Calculated properties

1. MoP (P3m1), As substituting for P, 1 in 18: PBEsol unit cell dimension a 3.216 angstrom, c-axis length 3.183 angstrom, ⟨d⟩ from the doped site to its 6 NNs 2.493 angstrom, ΔV_atom/V_atom 0.665 %
2. Mg3ZnO4 (No. 65): PBEsol unit cell dimension a 5.971 angstrom, cell length b 8.451 angstrom, c-axis length 2.992 angstrom, mass density 4.450 g/cm^3, mean NN distance 2.101 angstrom, avg. distance from O to its 6 NNs 2.113 angstrom
3. CuPt-ordered InAlP2 (No. 160), Sn_Al, x_Sn = 14.3%: PBEsol unit cell dimension a 4.047 angstrom, c-axis length 19.60 angstrom, ⟨d⟩ from the doped site to its 4 NNs 2.618 angstrom, ΔV_atom/V_atom 2.046 %
4. α-TiBr3: PBE+D3(BJ) unit cell dimension a 6.297 angstrom, c-axis length 18.58 angstrom, mass density 4.490 g/cm^3, mean NN distance 2.568 angstrom, average spacing between adjacent layers 6.194 angstrom [observed: a = 6.459 Å (BiI3 type), density 4.4 g/cm³]
5. Ca3AsCl3 (No. 221), S_Cl, site fraction 1/12: r2SCAN unit cell dimension a 5.751 angstrom, ⟨d⟩ from the doped site to its 4 NNs 2.741 angstrom, ΔV_atom/V_atom -0.014 %
6. Ga2Al2PAs3 (No. 1): PBE unit cell dimension a 4.018 angstrom, cell length b 6.955 angstrom, c-axis length 6.958 angstrom
7. WMoS4 (No. 187), Nb_W, site fraction 1/4: PBE+D3(BJ) unit cell dimension a 3.176 angstrom, c-axis length 11.94 angstrom, ⟨d⟩ from the doped site to its 6 NNs 2.434 angstrom, ΔV_atom/V_atom 0.265 %
8. Sr3Zn4Sb4 (No. 12): PBEsol unit cell dimension a 8.882 angstrom, cell length b 15.30 angstrom, c-axis length 4.971 angstrom
9. YHfCoNi (No. 26): PBE unit cell dimension a 4.222 angstrom, cell length b 5.143 angstrom, c-axis length 6.582 angstrom, mass density 8.946 g/cm^3, mean NN distance 2.615 angstrom, minimum interatomic distance 2.561 angstrom
10. KLaO2 (No. 166), Hf_La, site fraction 1/7: PBEsol unit cell dimension a 3.618 angstrom, c-axis length 18.54 angstrom, ⟨d⟩ from the doped site to its 6 NNs 2.134 angstrom, ΔV_atom/V_atom -3.830 %
11. gahnite (ZnAl2O4), In_Al, site fraction 1/8: r2SCAN unit cell dimension a 8.192 angstrom, ⟨d⟩ from the doped site to its 6 NNs 2.124 angstrom, ΔV_atom/V_atom 4.153 %
12. InCu7O4 (No. 10): PBE unit cell dimension a 4.421 angstrom, cell length b 5.939 angstrom, c-axis length 6.834 angstrom
13. MgZnO2 (Pmn21): PBEsol unit cell dimension a 3.269 angstrom, cell length b 5.607 angstrom, c-axis length 5.175 angstrom, mass density 4.260 g/cm^3, mean NN distance 1.969 angstrom, minimum interatomic distance 1.967 angstrom
14. W2MoGe2Si4 (No. 42): r2SCAN unit cell dimension a 4.596 angstrom, cell length b 7.932 angstrom, c-axis length 13.78 angstrom
15. ZrTi2PtSi4 (No. 6), Al_Si (site 1 of 4), site fraction 1/16: PBEsol unit cell dimension a 5.176 angstrom, cell length b 3.778 angstrom, c-axis length 6.278 angstrom, ⟨d⟩ from the doped site to its 10 NNs 2.670 angstrom, ΔV_atom/V_atom 0.560 %
16. Cu2CdSiSe4 (No. 82): PBEsol unit cell dimension a 5.612 angstrom, c-axis length 11.22 angstrom
17. zinc-blende CuCl (F-43m): PBEsol unit cell dimension a 5.295 angstrom, mass density 4.429 g/cm^3, mean NN distance 2.293 angstrom, avg. distance from Cl to its 4 NNs 2.293 angstrom [observed: a = 5.416 Å (sphalerite, 298 K), density 4.139 g/cm³ (sphalerite, 298 K, X-ray density)]
18. CrMnSb2 (No. 58), vanadium atom occupying a chromium lattice site, x_V = 12.5%: PBEsol unit cell dimension a 5.564 angstrom, cell length b 6.899 angstrom, c-axis length 3.969 angstrom, ⟨d⟩ from the doped site to its 8 NNs 2.723 angstrom, ΔV_atom/V_atom 0.450 %
19. Ge4Si3C3 (No. 8), Sb_Ge (site 3 of 4), site fraction 1/12: PBEsol unit cell dimension a 6.021 angstrom, cell length b 3.477 angstrom, c-axis length 14.86 angstrom, ⟨d⟩ from the doped site to its 4 NNs 2.359 angstrom, ΔV_atom/V_atom 4.849 %
20. TiTaAl6 (Cmmm), Sc substituting for Ti, 1 in 4: PBEsol unit cell dimension a 5.421 angstrom, cell length b 8.590 angstrom, c-axis length 5.424 angstrom, ⟨d⟩ from the doped site to its 12 NNs 2.858 angstrom, ΔV_atom/V_atom 1.226 %
21. 2H-WSe2 (P63/mmc), As substituting for Se, 1 in 16: PBE+D3(BJ) unit cell dimension a 3.286 angstrom, c-axis length 12.59 angstrom, ⟨d⟩ from the doped site to its 3 NNs 2.529 angstrom, ΔV_atom/V_atom -0.881 %
22. AgI (I4/mmm), S substituting for I, under -0.8% of biaxial strain in the (001) plane, 1 in 16: PBEsol unit cell dimension a 4.198 angstrom, c-axis length 5.941 angstrom, ⟨d⟩ from the doped site to its 6 NNs 2.608 angstrom, ΔV_atom/V_atom -1.444 %
23. IrMoO5 (No. 38), biaxially strained by +1.2% in the ordered crystal's own (001) plane: PBEsol unit cell dimension a 3.792 angstrom, cell length b 3.950 angstrom, c-axis length 12.29 angstrom
24. NaY2CuS4 (Cmcm), As substituting for S (next to 2 Cu), 6.25% As: PBEsol unit cell dimension a 3.836 angstrom, cell length b 13.00 angstrom, c-axis length 13.52 angstrom, ⟨d⟩ from the doped site to its 2 NNs 2.399 angstrom, ΔV_atom/V_atom 0.888 %
25. TiTaNbC3 (P3m1), Zr substituting for Ti, 1 in 4: PBE unit cell dimension a 3.160 angstrom, c-axis length 7.737 angstrom, ⟨d⟩ from the doped site to its 6 NNs 2.272 angstrom, ΔV_atom/V_atom 2.157 %
26. D019 NbCo3: PBE unit cell dimension a 5.163 angstrom, c-axis length 4.140 angstrom, mass density 9.372 g/cm^3, mean NN distance 2.482 angstrom, minimum interatomic distance 2.448 angstrom
27. In2Ga2Se3Te (No. 156): PBE+D3(BJ) unit cell dimension a 3.975 angstrom, c-axis length 16.37 angstrom
28. wurtzite CdTe (P63mc): r2SCAN unit cell dimension a 4.632 angstrom, c-axis length 7.597 angstrom [observed: a = 4.57, c = 7.47 Å (wurtzite, 298 K)]
29. Sc4InN5 (No. 87), Sn_In, site fraction 1/4: r2SCAN unit cell dimension a 7.172 angstrom, c-axis length 4.539 angstrom, ⟨d⟩ from the doped site to its 6 NNs 2.244 angstrom, ΔV_atom/V_atom -0.381 %
30. PdSi (No. 198): PBE unit cell dimension a 4.884 angstrom, mass density 7.666 g/cm^3, mean NN distance 2.581 angstrom, minimum interatomic distance 2.581 angstrom [observed: PdSi (MnP type, Pnma): density 7.693 g/cm³ (X-ray density)]
31. FeB-type TiSi (Pnma): PBE unit cell dimension a 6.538 angstrom, cell length b 3.650 angstrom, c-axis length 5.011 angstrom, mass density 4.219 g/cm^3, mean NN distance 2.489 angstrom, minimum interatomic distance 2.410 angstrom [observed: a = 6.55, b = 3.64, c = 4.99 Å (published cell of synthetic TiSi, on the paper's own axes), density 4.34 g/cm³ (orthorhombic, printed as specific gravity)]
32. Ti3Co3Ge2Si (No. 143): PBEsol unit cell dimension a 6.039 angstrom, c-axis length 3.731 angstrom